With PBE, we obtain for the niobium iron germanide NbFe$_6$Ge$_6$ (space group P6/mmm) a volume of 13.7 Å³ per atom. Experiment gives it a volume of 13.40 Å³/atom (diffraction).
Calculations on the lutetium bismuth titanium oxide LuBiTi$_2$O$_6$ (space group P4/mmm) (at p = 6 GPa) with PBE yield a density of states within about 0.2 eV of the Fermi level of 0.567 states/eV per atom.
Calculations on the indium gallium nitride In$_2$GaN$_3$ (space group P$\bar{3}$m1) (+2.25% isotropic strain within the (10$\bar{1}$0) plane) with r2SCAN yield a computed smallest direct gap of 0.966 eV.
Calculations on Hf$_2$N$_2$O (space group C2/c) (-3% isotropic strain within the (001) plane) with HSE06 yield a computed band gap of 3.22 eV.